Simulation summary

DFT (r2SCAN) gives Mg6 Se1 Te5 (#146) (ε_biax = +3% in the (10-10) plane, all other strains zero) (remark: without LO-TO splitting) a highest optical phonon frequency at Γ of 258 cm^-1.
DFT (PBEsol) gives Ag1 Te1 Tl1 (#62) (biaxially strained by -0.8% in the (001) plane) (remark: without LO-TO splitting) a highest optical phonon frequency at Γ of 142 cm^-1.
MACE-MPA-0 (machine-learned potential) predicts that Hf2 O7 Sc2 (#12) (remark: without LO-TO splitting) has a highest optical phonon frequency at Γ of 876 cm^-1.
DFT (r2SCAN) predicts that Co1 Ti2 (#140) (remark: without LO-TO splitting) has a highest optical phonon frequency at Γ of 295 cm^-1.
PET-OMat-S (machine-learned potential) predicts that Co1 Cu5 (#123) (+2.25% uniaxial deformation along [001]) (remark: without LO-TO splitting) has a highest optical phonon frequency at Γ of 246 cm^-1.
DFT (r2SCAN) predicts that Li2 Mg1 Se4 Si1 (#82) (remark: without LO-TO splitting) has a highest optical phonon frequency at Γ of 418 cm^-1.
DFT (PBEsol) predicts that Lu1 O3 (#63) (biaxially strained by +1% in the (001) plane) (remark: without LO-TO splitting) has a highest optical phonon frequency at Γ of 1169 cm^-1.
MACE-MPA-0 (machine-learned potential) predicts that L12 Au3Ni (remark: without LO-TO splitting) has a highest optical phonon frequency at Γ of 151 cm^-1.
SevenNet-l3i5 (machine-learned potential) predicts that C1 Nb1 Ti1 (#109) (remark: without LO-TO splitting) has a highest optical phonon frequency at Γ of 636 cm^-1.
DFT (PBEsol) predicts that TiNb2Mo (Fm-3m) (remark: without LO-TO splitting) has a highest optical phonon frequency at Γ of 240 cm^-1.
PET-OMAD-S (machine-learned potential) gives 4H-Ag (remark: without LO-TO splitting) a highest optical phonon frequency at Γ of 176 cm^-1.
DFT (PBEsol) predicts that Al1 Ga1 In3 N5 (#160) (remark: without LO-TO splitting) has a highest optical phonon frequency at Γ of 759 cm^-1.
DFT (PBEsol) predicts that Pb1 Pt3 (#221) (with the lattice vectors of Pt3Al) (remark: without LO-TO splitting) has a highest optical phonon frequency at Γ of 228 cm^-1.
hybrid DFT (HSE06) predicts that Cu1 Ge2 Pd1 Sc1 (#119) (biaxially strained by -3.6% in the (001) plane) (remark: without LO-TO splitting) has a highest optical phonon frequency at Γ of 311 cm^-1.
DFT (PBEsol) gives Mg2SiO4 (P-3m1) (remark: without LO-TO splitting) a highest optical phonon frequency at Γ of 957 cm^-1. When Mg2SiO4 (spinel, Fd-3m) is measured, the highest zone-centre phonon is 837 cm⁻¹ (powder, micro-Raman).
PET-MAD-S 1.6 (machine-learned potential) predicts that Au1 Hf1 In1 (#129) (remark: without LO-TO splitting) has a highest optical phonon frequency at Γ of 156 cm^-1.
DFT (LDA) gives Hf1 Mg1 O6 Sc2 (#148) (remark: without LO-TO splitting) a highest optical phonon frequency at Γ of 676 cm^-1.
PET-MAD-S 1.6 (machine-learned potential) predicts that F6 Li1 Na1 Zr1 (#149) (remark: without LO-TO splitting) has a highest optical phonon frequency at Γ of 572 cm^-1.
hybrid DFT (HSE06) gives Ag2 Mg1 Sr3 (#123) (remark: without LO-TO splitting) a highest optical phonon frequency at Γ of 158 cm^-1.
SevenNet-0 (machine-learned potential) gives Nb1 Re2 Ta3 (#123) (remark: without LO-TO splitting) a highest optical phonon frequency at Γ of 145 cm^-1.
DFT (PBEsol) gives Mo4 Ta1 (#87) (remark: without LO-TO splitting) a highest optical phonon frequency at Γ of 264 cm^-1.
hybrid DFT (HSE06) predicts that La1 Y3 (#187) (remark: without LO-TO splitting) has a highest optical phonon frequency at Γ of 145 cm^-1.
rVV10 predicts that Br3 Cl1 Ti1 (#9) (remark: without LO-TO splitting) has a highest optical phonon frequency at Γ of 404 cm^-1.
hybrid DFT (HSE06) predicts that Li2 Pb1 (#63) (remark: without LO-TO splitting) has a highest optical phonon frequency at Γ of 358 cm^-1.